GdRh3B2 (P6/mmm): calculated and measured properties

Volume: calculated: DFT (r2SCAN) 13.15 Å³/atom; r²SCAN+rVV10 13.04 Å³/atom; DFT (PBE) 13.36 Å³/atom | lab: 13.11 Å³/atom (diffraction)
Net moment: calculated: DFT (PBE) 1.173 μB/atom; DFT (r2SCAN) 1.213 μB/atom; r²SCAN+rVV10 1.213 μB/atom | lab: 1.283 μB (saturation moment per atom)